First-principles data

PBEsol predicts that FeRhNi4 (Amm2) (+1% biaxial strain in the (001) plane) has a volume per atom of 11.3 A^3/atom.

r²SCAN predicts that Mg4Pd3Cu (Fmmm) has a volume per atom of 15.6 A^3/atom.

r²SCAN gives Ti3TaCo4Al4 (Pmm2) (+0.5% biaxial strain in the (001) plane) a volume per atom of 13.7 A^3/atom.

r²SCAN predicts that B3Rh2 (P63/mmc) has a volume per atom of 9.7 A^3/atom.

r²SCAN predicts that IInO6Pb (P312) has a volume per atom of 14.9 A^3/atom.

PBEsol gives FeO3Sb (R3c) (remark: not the ground state) a volume per atom of 12.5 A^3/atom.

PBEsol predicts that HgO (I4/mmm) has a volume per atom of 14.1 A^3/atom. As measured, HgO (Imm2) has a volume of 16.13 Å³/atom (diffraction).

r²SCAN gives IrSn2 (I4/mcm) a volume per atom of 19.9 A^3/atom. Experimentally, IrSn2 (Fm-3m) has a volume of 21.22 Å³/atom (diffraction).

LDA predicts that F6GeTe (R-3) (10 GPa) has a volume per atom of 12.6 A^3/atom.

PBEsol predicts that KNaO2Zn (C2/m) has a volume per atom of 15.1 A^3/atom. In the lab, KNaO2Zn (P21/c) shows a volume of 15.13 Å³/atom (diffraction).

r²SCAN predicts that BeMg3S4 (P-43m) has a volume per atom of 20.3 A^3/atom.

MACE-MPA-0 (machine-learned potential) gives Co2La6Pd (P-31m) (P-31m atomic arrangement with 33% mixed pairs) a volume per atom of 32.7 A^3/atom.